Simulation summary

AgY2 (P4/mmm), cell parameters taken from MgY2
functional: HSE06
calculated E_gap: 0.00 eV

Zr4Cu (I4/mmm)
functional: r2SCAN
calculated E_gap: 0.00 eV

CsNa2RhCl6 (R-3), cell parameters taken from CsAg2RhCl6
functional: revTPSS
calculated E_gap: 2.18 eV

chalcopyrite MgSiP2, under uniaxial strain of +3% in the [100] direction
functional: HSE06
calculated E_gap: 1.88 eV
experiment: unstrained MgSiP2 (chalcopyrite, I-42d): band gap 2.34 eV (UV-vis-NIR transmittance)

ZnTi (P-6m2)
functional: HSE06
calculated E_gap: 0.00 eV

TiMoS3Se (P3m1), under uniaxial strain of +1.5% in the [11-20] direction
functional: LDA
calculated E_gap: 0.00 eV

LiTlZrF6 (P312), +3% biaxial strain in the (0001) plane, other dimensions held
functional: PBEsol0
calculated E_gap: 7.65 eV

Zn3S2Te (I-4m2), +1.2% equibiaxial strain in (001)
functional: HSE06
calculated E_gap: 2.16 eV

TlInSeCl6 (I-4), under uniaxial strain of -1.6% in the [001] direction
functional: PBEsol
calculated E_gap: 1.94 eV

BaCaAu2As2 (C2/m)
functional: r²SCAN+SOC
calculated E_gap: 0.00 eV

RhPdCuAl (F-43m), +1% equibiaxial strain in (111)
functional: HSE06
calculated E_gap: 0.00 eV

La2SbTe (R3m)
functional: optB88-vdW
calculated E_gap: 0.00 eV

Ba3HfZrTiO9 (P3m1), -1% equibiaxial strain in (0001)
functional: M06-SX
calculated E_gap: 4.72 eV

Mg3HgSe4 (P-43m)
functional: HSE06
calculated E_gap: 2.30 eV

CaSr3S4 (Cmmm)
functional: PBEsol
calculated E_gap: 2.24 eV

CdAlBiTe (R3m)
functional: r²SCAN0
calculated E_gap: 1.36 eV

CsBeBrCl2 (Cc), under uniaxial strain of +2.4% in the [100] direction
functional: HSE06
calculated E_gap: 6.34 eV

Mg3Zn2O5 (I4/mmm), +3.6% shear strain between [001] and [100]
functional: r2SCAN
calculated E_gap: 2.85 eV

AcHgO6I (P312), +3% biaxial strain in the (10-10) plane
functional: DD-RSH-CAM
calculated E_gap: 4.57 eV

BaAl2Te4 (Cccm)
functional: AM05
calculated E_gap: 1.68 eV

ScHfZr3 (Cm), +2.4% equibiaxial strain in (001)
functional: PBEsol
calculated E_gap: 0.00 eV

HfNb3CN2 (Imm2)
functional: HSE03+SOC
calculated E_gap: 0.00 eV

KAgSe (P63/mmc)
functional: r²SCAN0
calculated E_gap: 1.96 eV

Ba2Zn2OSe2F2 (I4/mmm)
functional: HSE06
calculated E_gap: 2.85 eV